DFT results

As measured, bulk CuI (F-43m) has a band gap of 3.0 eV (approximate).
Task: estimate the PBE+D3 result for a two-dimensional (2D) nanosheet of CuI in #156 (2L).
Answer: calculated minimum direct band gap 2.085 eV

In experiments on GaSb (P63mc), the band gap is 0.84 eV (nanostructure, monochromated valence EELS onset).
Task: estimate the HSE06@PBE result for wurtzite GaSb.
Answer: calculated minimum direct band gap 0.679 eV

Q: What does HSE06@PBE give for the (11-20) surface of CdZnTe2 in R3m (4.5 Å film)?
A: The calculated minimum direct band gap is 2.816 eV.

Q: What does HSE06+D3(BJ) give for delafossite CuInO₂?
A: The calculated minimum direct band gap is 2.469 eV.

Q: What does hybrid DFT (HSE06) give for Pb₃SeSn₂Te₄ in #107?
A: The calculated minimum direct band gap is 0.270 eV.

Q: What does DFT (PBE) give for LiS₂Sc in #166?
A: The calculated minimum direct band gap is 2.420 eV.

In the lab, GeMgN2 (Pna21) shows a band gap of 4.28 eV (film, optical transmittance).
Task: estimate the DFT (PBEsol) result for a (112̄0)-oriented GeMgN₂ surface in #156 (9.6 Å thick film).
Answer: calculated minimum direct band gap 0.828 eV

In the lab, bulk GeO2 (hexagonal, quartz type, P3121) shows a band gap of 6.6 eV.
Q: What does PBE0@PBE give for a (0001)-oriented quartz-type GeO₂ surface (7.6 Å thick film)?
A: The calculated minimum direct band gap is 5.244 eV.

Q: What does HSE06@PBE give for SSe₂TeZn₄ in #156?
A: The calculated minimum direct band gap is 1.265 eV.

Q: What does PW91 give for Hg2MgS2Se in I-4m2?
A: The calculated minimum direct band gap is 0.287 eV.

Measurements on bulk OSn (P4/nmm) find a smallest direct gap of 2.5 eV.
Q: What does PBE+D3 give for a two-dimensional (2D) nanosheet of romarchite (OSn) (3L)?
A: The calculated minimum direct band gap is 1.943 eV.

As measured, O2Sn (Pbcn) has a band gap of 3.74 eV (film, optical transmission).
Task: estimate the HSE06@PBE result for a (001)-oriented α-PbO2-type O₂Sn surface (13.1 Å thick film).
Answer: calculated minimum direct band gap 2.105 eV

As measured, I2Pb (P63mc) has a band gap of 2.49 eV (nanostructure, 27 nm, 4 K, band-edge exciton photoluminescence peak wavelength).
Q: What does PBE0@PBE give for 4H-I₂Pb?
A: The calculated minimum direct band gap is 3.615 eV.

In the lab, O3SnZn (R-3) shows a band gap of 3.7 eV (powder, optical absorption).
Q: What does PBE+D3 give for ilmenite-type O₃SnZn?
A: The calculated minimum direct band gap is 1.662 eV.

Q: What does DFT (LDA) give for a two-dimensional (2D) nanosheet of Janus PtSSe in #156 (2L)?
A: The calculated minimum direct band gap is 0.894 eV.

Task: estimate the HSE06@PBE result for a (101)-oriented BaCl₄Sr surface in #123 (4.1 Å thick film).
Answer: calculated minimum direct band gap 6.266 eV

Q: What does DFT (PBE) give for a (100)-oriented CaO₆SrTi₂ surface in #121 (8.1 Å thick film)?
A: The calculated minimum direct band gap is 2.504 eV.

Q: What does DFT (PBEsol) give for a (100)-oriented HfO₄Zr surface in #65 (10.2 Å thick film)?
A: The calculated minimum direct band gap is 2.615 eV.

Measurements on bulk NbO4Y (C2/c) find an optical gap of 4.4 eV (luminescence excitation spectrum).
Task: estimate the PBE0@PBE result for a (010)-oriented M-NbO₄Y surface (16.6 Å thick film).
Answer: calculated minimum direct band gap 6.175 eV

Measurements on bulk CaO (NaCl structure, Fm-3m) find a smallest direct gap of 6.88 eV (2 K, at X).
Task: estimate the HSE06@PBE result for a (001)-oriented CaO surface (14.3 Å thick film).
Answer: calculated minimum direct band gap 4.341 eV

Q: What does rVV10 give for a sheet of WMoO6 in Pmn21 (3 layers)?
A: The calculated minimum direct band gap is 2.191 eV.

In experiments on bulk MgTe (F-43m), the band gap is 3.5 eV (quoted in the Experimental column of Table 1).
Q: What does DFT (PBEsol) give for a (101̄0)-oriented NiAs-type MgTe surface (7.2 Å thick film)?
A: The calculated minimum direct band gap is 1.946 eV.

Experimentally, bulk BiGeSbTe4 (trigonal, R-3m) has a band gap of 0.2 eV.
Q: What does optB88-vdW give for a two-dimensional (2D) nanosheet of BiGeSbTe₄ in #160 (2L) (remark: doubtful: the gap is so narrow that the bands may be crossed or inverted)?
A: The calculated minimum direct band gap is 0.056 eV.

Q: What does DFT (r2SCAN) give for a (001)-oriented SiSn surface in #51 (6.1-Å-thick slab passivated with hydrogen)?
A: The calculated minimum direct band gap is 1.247 eV.